Calculated properties

## Sn6Au2NiPd (space group No. 14)
HSE06 results
theoretical energy gap: 0.00 eV

## In8As5Sb3 (space group No. 6), Ti dopant on an In site (site 8 of 8), 1 of 16 replaced
r2SCAN results
theoretical energy gap between occupied and unoccupied states: 0.000 eV

## Ni2RuW2Si4(11-20) surface (space group No. 156), thickness t = 5.9 Å
r2SCAN+rVV10 results
electronic DOS in a window of about ±0.2 eV centered on the Fermi energy: 0.614 states/eV per atom

## Sr2MnO3F (space group P4/nmm), K substituting for Sr (next to 5 F and 4 O), 12.5% K
HSE12 results
remark: not the ground state
electronic DOS in a window of about ±0.4 eV centered on the Fermi energy: 0.024 states/eV per atom
degree of spin polarisation around EF: 100 %
total spin moment ms of the cell: 15 μB
largest atomic spin magnetic moment: 3.491 μB

## Ti5In2 (space group C2/m), Tl substituting for In, 1 in 8
r2SCAN results
electronic DOS in a window of about ±0.4 eV centered on the Fermi energy: 1.026 states/eV per atom

## SnZrS2Se2 (space group No. 12), two-dimensional structure, 1-layer slab
r2SCAN+D3(BJ) results
theoretical Eg (direct): 1.183 eV

## SrHf3As4 (space group P63/mmc), Sc substituting for Hf (site 2 of 2), 1 in 18
HSE06 results
electronic DOS in a window of about ±0.4 eV centered on the Fermi energy: 0.270 states/eV per atom

## Bi2Zn2Ca(11-20) surface (space group No. 164), thickness t = 9.1 Å
r2SCAN+SOC results
ionisation energy: 3.61 eV

## SmAsTe (space group No. 62)
PBEsol results
length of lattice vector a: 7.528 angstrom
unit-cell parameter b: 4.038 angstrom
c: 10.11 angstrom
mass density: 7.624 g/cc
mean distance to the closest neighbouring atom: 2.920 angstrom
shortest nearest-neighbor distance: 2.596 angstrom
experimental value: a = 7.618, b = 4.082, c = 9.991 Å (153 K, on the paper's own axes)

## Pd4Ti3(1 0 1) surface (space group No. 139), thickness t = 9.6 Å
r2SCAN+SOC results
remark: doubtful: it includes the strain energy of another functional's geometry
specific surface energy: 2.02 J/m2

## rock-salt calcium selenide
SevenNet-0 (machine-learned potential) results
volume: 26.5 Å³/atom

## Ga3In2N5 (space group No. 119), O dopant on a N site (site 2 of 3), 1 of 25 replaced
HSE06 results
remark: doubtful: it includes the strain energy of another functional's geometry
substitutional energy: -1.66 eV

## CuAlSTe (space group I212121), Cd substituting for Al, 1 in 8
r2SCAN results
length of lattice vector a: 5.665 angstrom
unit-cell parameter b: 5.672 angstrom
c: 11.41 angstrom
average bond length at the dopant site (4 nearest neighbors): 2.650 angstrom
change in average atomic volume: 1.301 %

## Al2PdIr2FeTi2 (space group No. 115)
PBEsol results
electronic DOS in a window of about ±0.4 eV centered on the Fermi energy: 0.536 states/eV per atom
degree of spin polarisation around EF: 19.15 %
largest atomic spin magnetic moment: 0.687 μB

## Al5Cu3(1 0 0) surface (space group No. 12), thickness t = 13.9 Å
r2SCAN results
specific surface energy: 1.18 J/m2

## Y4Ru2Ag, (0001) film, about 8 Å thick (on the ordered crystal's own axes), with Gd for the outermost Y
r2SCAN results
total magnetic moment per atom: 2.05 μB per atom

## WMoS4 (space group Cm), sheet, 2 layers
MVS results
remark: doubtful
ionisation energy: 5.73 eV

## C1b MnNiSb, neutral Sb-site vacancy, 24-atom supercell, referenced to the pure elements
BLYP results
remark: doubtful: it includes the strain energy of another functional's geometry
formation energy: 2.72 eV

## Au3Ge2(1 1 0) surface (space group No. 2), thickness t = 8.9 Å
r2SCAN results
workfunction: 4.80 eV

## AgCoHf4(1 1 0) surface (space group No. 123), thickness t = 6.7 Å
HSE06 results
electronic DOS in a window of about ±0.2 eV centered on the Fermi energy: 0.691 states/eV per atom
degree of spin polarisation around EF: 10.24 %
largest atomic spin magnetic moment: 1.720 μB

## Al2AuMg8(0 0 1) surface (space group No. 71), thickness t = 14.3 Å
HSE06 results
remark: doubtful: it includes the strain energy of another functional's geometry
specific surface energy: 0.71 J/m2

## PtCo4Fe (space group No. 191)
r2SCAN results
polycrystalline transverse sound velocity: 1.890 km s⁻¹
Debye temperature from elastic constants: 278.8 K

## Zn2AuEuGe (space group No. 42)
r2SCAN results
longitudinal sound velocity vl (polycrystalline): 3.716 km s⁻¹
polycrystalline transverse sound velocity: 1.978 km s⁻¹
Debye temperature from elastic constants: 243.1 K

## Pb3SnSe4 (space group No. 12)
LDA results
remark: doubtful: it includes the strain energy of another functional's geometry
ΔEf: -0.30 eV/atom

## VAgBaTe3(0 1 0) surface (space group No. 11), thickness t = 8.5 Å
HSE06 results
largest atomic spin magnetic moment: 2.671 μB

## Sn3S4Se2 (space group R3), sheet, 3 layers
HSE06+D3 results
theoretical energy gap: 1.73 eV

## Sr2Ba5(11-20) surface (space group No. 166), thickness t = 3.4 Å
HSE06 results
remark: doubtful: it includes the strain energy of another functional's geometry
specific surface energy: 0.34 J/m2

## Ru2USi2(1 0 0) surface (space group No. 139), thickness t = 4.1 Å
PBEsol results
remark: not the ground state
total magnetic moment per atom: 0.39 μB per atom

## ZnNiCoTi (space group No. 216), Pt dopant on a Co site, 1 of 8 replaced
PBEsol results
substitutional energy: -0.79 eV

## ZrS2Br2 (space group P-1), sheet, 1 layer
PET-OMAD-S+D3(BJ) (machine-learned potential) results
cleavage energy Ecl: 0.40 J/m2

## Ta2HfGe2 (space group No. 127), Sb dopant on a Ge site, 1 of 12 replaced
HSE06 results
electronic DOS in a window of about ±0.4 eV centered on the Fermi energy: 0.325 states/eV per atom

## Ga3InSe4, Al dopant on a Ga site (site 3 of 3) in a sheet, 1 of 12 replaced
r2SCAN+rVV10 results
substitutional energy: -0.42 eV